Computed values

- rock-salt samarium monotelluride, 4f electrons treated as valence: PBE computed bandgap 0.00 eV; vs observed: band gap = 0.63 eV
- monoclinic Ba2V4Te3O18 in C2/c: vdW-DF3-opt2 computed bandgap 2.77 eV
- orthorhombic BaHgS2 in Pmc21: PBEsol formation energy from the elements -1.22 eV per atom
- hexagonal La5Ge3 in P63/mcm: AM05 La spin magnetic moment ms 0.00 μ_B
- antiferroelectric orthorhombic lead hafnate: r²SCANh shear modulus of a randomly oriented polycrystal 80.5 GPa, polycrystalline Young's modulus E 202 GPa, isotropic Poisson's ratio 0.253, C11 202 GPa, C12 86.7 GPa, C13 64.6 GPa
- EuCdGeS4 in Ama2: HSEsol computed bandgap 2.05 eV; vs observed: band gap = 2.5 eV (orthorhombic)
- tetragonal Ba4Ga4SnSe12 in P-421c: RPBE computed bandgap 1.37 eV; vs observed: band gap = 2.16 eV (tetragonal)
- tetragonal CeRhIn5 in P4/mmm: LAK mean atomic volume 25.3 Å^3/atom